Calculated properties

## 6R-calcium disilicide(11-20) surface (R-3m, rhombohedral), slab thickness = 9.7 Å
PBE+D3(BJ) results
calculated band gap: 0.00 eV
expt.: bulk CaSi2 (6-layer polytype, R-3m): band gap = 0 eV (metallic, no gap)

## cubic zinc monosulfide(110) surface, slab thickness = 15.4 Å
PBE results
surface energy: 0.42 J/m²

## InGa2PSb2 (I-4m2), (100) surface, 4.3 Å film
PBEsol results
calculated band gap: 0.32 eV

## orthorhombic NiCuAl2 (Imm2, orthorhombic)
PET-OMat-S (machine-learned potential) results
volume: 13.0 Å³ per atom

## orthorhombic TaNbAsP(010) surface (Imm2, orthorhombic), slab thickness = 3.4 Å
PBE results
surface energy: 1.77 J/m²

## rhombohedral yttrium oxide fluoride(0001) surface (R-3m, rhombohedral), slab thickness = 18.8 Å
HSE06@PBE results
electron affinity: 1.23 eV

## diamond cubic elemental silicon(001) surface, 6.8 Å thick hydrogen-passivated film
PBEsol results
distance between the film's outermost nuclei other than H: 5.383 Å
shortest distance between two atoms other than H: 2.341 Å

## γ-zinc(II) chloride, ultrathin sheet, 1L
PBE+D3(BJ) results
calculated smallest direct gap: 4.330 eV

## NiCu5 (P2/m), (001) surface, 12.5 Å film
PBEsol results
remark: doubtful: it includes the strain energy of another functional's geometry
surface energy: 1.69 J/m²

## marcasite-type RuP2 (Pnnm), (100) surface, 12.8 Å film
HSE06 results
calculated band gap: 0.00 eV
expt.: bulk RuP2 (Pnnm): optical gap = 1.0 eV (298 K, approximate, sintered sample, diffuse reflectance)

## monoclinic In3Se2S (Cm, monoclinic)
PBE+D3(BJ) results
hole mass (harmonic mean over directions): 0.175 m_e

## In5GaSe6, ultrathin sheet
HSE06@PBE results
remark: doubtful
ionization potential: 6.30 eV

## Au2Hg6SO3 (Pmm2)
LDA results
remark: doubtful: it includes the strain energy of another functional's geometry
energy of formation: -0.12 eV per atom

## tetragonal CoAl4(001) surface (I4/m, tetragonal), slab thickness = 5.7 Å
LDA results
calculated band gap: 0.00 eV

## hexagonal HfNbCN (P-6m2, hexagonal), V_N (q = 0) defect, 32 atoms per supercell, pure elements as reference
r2SCAN results
remark: doubtful: it includes the strain energy of another functional's geometry
defect formation energy: 3.23 eV

## cubic potassium fluoride (Fm-3m, cubic)
PBE results
volume: 19.9 Å³ per atom
expt.: volume = 19.11 Å³/atom (diffraction)